First-principles data

NO<sub>5</sub>Sr<sub>2</sub>Ta<sub>2</sub> (P4/mmm, no. 123) | r2SCAN meta-GGA (remark: metallic, and in good metals electrons carry most of the heat) | bulk over shear modulus: 1.83 | longitudinal sound speed: 6.67 km/s | transverse sound speed: 3.75 km/s | mean sound speed: 4.17 km/s | Debye temperature: 527 K | minimum lattice thermal conductivity: 1.4 W/(m K)
FeRu5Al4 (P4/mmm) | r2SCAN meta-GGA (remark: metallic, and in good metals electrons carry most of the heat) | bulk over shear modulus: 1.87 | longitudinal sound speed: 6.75 km/s | transverse sound speed: 3.77 km/s | mean sound speed: 4.20 km/s | Debye temperature: 529 K | minimum lattice thermal conductivity: 1.4 W/(m K)
CaLaP<sub>2</sub>Pd<sub>5</sub> (P4/mmm, no. 123) | r2SCAN meta-GGA (remark: metallic, and in good metals electrons carry most of the heat) | bulk over shear modulus: 2.49 | longitudinal sound speed: 4.74 km/s | transverse sound speed: 2.43 km/s | mean sound speed: 2.72 km/s | Debye temperature: 313 K | minimum lattice thermal conductivity: 0.80 W/(m K)
YAuGe (P63mc) | r2SCAN meta-GGA (remark: metallic, and in good metals electrons carry most of the heat) | bulk over shear modulus: 2.05 | longitudinal sound speed: 4.18 km/s | transverse sound speed: 2.28 km/s | mean sound speed: 2.54 km/s | Debye temperature: 274 K | minimum lattice thermal conductivity: 0.64 W/(m K); vs experiment: Debye temperature = 289 K (calorimetric, T^3 term of the low-temperature specific heat)
NiCuAuIn (F-43m) | r2SCAN meta-GGA (remark: metallic, and in good metals electrons carry most of the heat) | bulk over shear modulus: 5.21 | longitudinal sound speed: 3.91 km/s | transverse sound speed: 1.53 km/s | mean sound speed: 1.73 km/s | Debye temperature: 211 K | minimum lattice thermal conductivity: 0.64 W/(m K)
NbCo3In2 (P4/mmm) | r2SCAN meta-GGA (remark: metallic, and in good metals electrons carry most of the heat) | bulk over shear modulus: 1.96 | longitudinal sound speed: 4.91 km/s | transverse sound speed: 2.71 km/s | mean sound speed: 3.02 km/s | Debye temperature: 363 K | minimum lattice thermal conductivity: 0.94 W/(m K)
Ag<sub>3</sub>Cu<sub>3</sub>P<sub>2</sub>S<sub>8</sub> (P1, no. 1) | r2SCAN meta-GGA | bulk over shear modulus: 3.15 | longitudinal sound speed: 4.75 km/s | transverse sound speed: 2.24 km/s | mean sound speed: 2.52 km/s | Debye temperature: 281 K | minimum lattice thermal conductivity: 0.72 W/(m K)
AuAlSe2 (Ibam) | r2SCAN+rVV10 | bulk over shear modulus: 1.71 | longitudinal sound speed: 2.77 km/s | transverse sound speed: 1.59 km/s | mean sound speed: 1.77 km/s | Debye temperature: 182 K | minimum lattice thermal conductivity: 0.40 W/(m K)
La<sub>2</sub>Mg<sub>6</sub>Sc (P6/mmm, no. 191) | r2SCAN meta-GGA (remark: metallic, and in good metals electrons carry most of the heat) | bulk over shear modulus: 1.56 | longitudinal sound speed: 4.68 km/s | transverse sound speed: 2.75 km/s | mean sound speed: 3.05 km/s | Debye temperature: 304 K | minimum lattice thermal conductivity: 0.63 W/(m K)
Al<sub>2</sub>CuFe (P4/mmm, no. 123) | r2SCAN meta-GGA (remark: metallic, and in good metals electrons carry most of the heat) | bulk over shear modulus: 1.46 | longitudinal sound speed: 6.70 km/s | transverse sound speed: 4.01 km/s | mean sound speed: 4.44 km/s | Debye temperature: 571 K | minimum lattice thermal conductivity: 1.5 W/(m K)
Se<sub>3</sub>Sn<sub>2</sub> (R-3c, no. 167) | r2SCAN+rVV10 (remark: metallic, and in good metals electrons carry most of the heat) | bulk over shear modulus: 3.76 | longitudinal sound speed: 3.62 km/s | transverse sound speed: 1.60 km/s | mean sound speed: 1.81 km/s | Debye temperature: 179 K | minimum lattice thermal conductivity: 0.42 W/(m K)
F<sub>4</sub>N<sub>2</sub>Sn (P-1, no. 2) | r2SCAN+rVV10 | bulk over shear modulus: 1.94 | longitudinal sound speed: 3.05 km/s | transverse sound speed: 1.68 km/s | mean sound speed: 1.88 km/s | Debye temperature: 223 K | minimum lattice thermal conductivity: 0.57 W/(m K)
Zr5CP3 (P63/mcm) | r2SCAN meta-GGA (remark: metallic, and in good metals electrons carry most of the heat) | bulk over shear modulus: 1.67 | longitudinal sound speed: 6.74 km/s | transverse sound speed: 3.89 km/s | mean sound speed: 4.32 km/s | Debye temperature: 506 K | minimum lattice thermal conductivity: 1.3 W/(m K)
AgAl<sub>2</sub>InSc<sub>4</sub> (R-3m, no. 166) | r2SCAN meta-GGA (remark: metallic, and in good metals electrons carry most of the heat) | bulk over shear modulus: 2.36 | longitudinal sound speed: 5.23 km/s | transverse sound speed: 2.72 km/s | mean sound speed: 3.04 km/s | Debye temperature: 332 K | minimum lattice thermal conductivity: 0.80 W/(m K)
Co<sub>2</sub>InTi (P4/mmm, no. 123) | r2SCAN meta-GGA (remark: metallic, and in good metals electrons carry most of the heat) | bulk over shear modulus: 1.63 | longitudinal sound speed: 5.54 km/s | transverse sound speed: 3.22 km/s | mean sound speed: 3.57 km/s | Debye temperature: 439 K | minimum lattice thermal conductivity: 1.1 W/(m K)
Cu<sub>2</sub>HfS<sub>2</sub>Se (C2/m, no. 12) | r2SCAN meta-GGA | bulk over shear modulus: 2.23 | longitudinal sound speed: 3.68 km/s | transverse sound speed: 1.95 km/s | mean sound speed: 2.18 km/s | Debye temperature: 240 K | minimum lattice thermal conductivity: 0.58 W/(m K)
Mn<sub>3</sub>Rh<sub>4</sub>Sb (I4/mmm, no. 139) | r2SCAN meta-GGA (remark: metallic, and in good metals electrons carry most of the heat) | bulk over shear modulus: 2.05 | longitudinal sound speed: 5.57 km/s | transverse sound speed: 3.03 km/s | mean sound speed: 3.38 km/s | Debye temperature: 411 K | minimum lattice thermal conductivity: 1.1 W/(m K)
As<sub>3</sub>Ca<sub>2</sub>PPd<sub>4</sub> (P-4m2, no. 115) | r2SCAN meta-GGA (remark: metallic, and in good metals electrons carry most of the heat) | bulk over shear modulus: 4.99 | longitudinal sound speed: 4.43 km/s | transverse sound speed: 1.76 km/s | mean sound speed: 2.00 km/s | Debye temperature: 224 K | minimum lattice thermal conductivity: 0.63 W/(m K)
Ag<sub>2</sub>GeS<sub>2</sub>Se<sub>2</sub>Sr (C2, no. 5) | r2SCAN meta-GGA | bulk over shear modulus: 2.71 | longitudinal sound speed: 3.55 km/s | transverse sound speed: 1.76 km/s | mean sound speed: 1.98 km/s | Debye temperature: 204 K | minimum lattice thermal conductivity: 0.47 W/(m K)
C<sub>30</sub>H<sub>22</sub> (P-1, no. 2) | r2SCAN+rVV10 | bulk over shear modulus: 2.62 | longitudinal sound speed: 3.51 km/s | transverse sound speed: 1.76 km/s | mean sound speed: 1.98 km/s | Debye temperature: 280 K | minimum lattice thermal conductivity: 0.89 W/(m K)
MgMn<sub>2</sub>Se<sub>4</sub> (Fd-3m, no. 227) | r2SCAN meta-GGA (remark: metallic, and in good metals electrons carry most of the heat) | bulk over shear modulus: 5.97 | longitudinal sound speed: 4.00 km/s | transverse sound speed: 1.48 km/s | mean sound speed: 1.68 km/s | Debye temperature: 176 K | minimum lattice thermal conductivity: 0.48 W/(m K)
La<sub>3</sub>STe<sub>2</sub> (C2/m, no. 12) | r2SCAN+rVV10 (remark: metallic, and in good metals electrons carry most of the heat) | bulk over shear modulus: 2.12 | longitudinal sound speed: 4.12 km/s | transverse sound speed: 2.22 km/s | mean sound speed: 2.48 km/s | Debye temperature: 235 K | minimum lattice thermal conductivity: 0.48 W/(m K)
Mg8CuGa2 (C2/m) | r2SCAN meta-GGA (remark: metallic, and in good metals electrons carry most of the heat) | bulk over shear modulus: 2.17 | longitudinal sound speed: 5.10 km/s | transverse sound speed: 2.72 km/s | mean sound speed: 3.04 km/s | Debye temperature: 335 K | minimum lattice thermal conductivity: 0.80 W/(m K)
O<sub>5</sub>SrTi<sub>2</sub> (C2, no. 5) | r2SCAN meta-GGA | bulk over shear modulus: 2.10 | longitudinal sound speed: 7.07 km/s | transverse sound speed: 3.82 km/s | mean sound speed: 4.26 km/s | Debye temperature: 550 K | minimum lattice thermal conductivity: 1.5 W/(m K)